First-principles data

crystal	space group	case	theory	remark	result	lab value
C2H4N2O2	P21/c	-	r2SCAN+D3(BJ)	-	ΔHf -0.47 eV per atom	formation enthalpy = -331 kJ/mol (from enthalpy of combustion)
BaSrNb4O12	P2/m	+1.2% biaxial strain in the (100) plane	DFT-r2SCAN	-	longest Nb bond length in the first coordination shell 2.225 Å; strain perpendicular to the (100) plane -1.338 %	-
CdGaAsSe	R3m	-	DFT-PBEsol	doubtful: the gap is so narrow that the bands may be crossed or inverted	calculated lowest direct bandgap 0.131 eV	-
C2HgN2O2	C2/m, #12	-	HSE06+D3	-	theoretical density 4.360 g/cm³; average distance from each atom to its closest neighbor 1.348 Å; lattice parameter a 10.56 Å; lattice parameter b 3.578 Å; c lattice constant 5.790 Å; conventional-cell β 97.59 degrees	-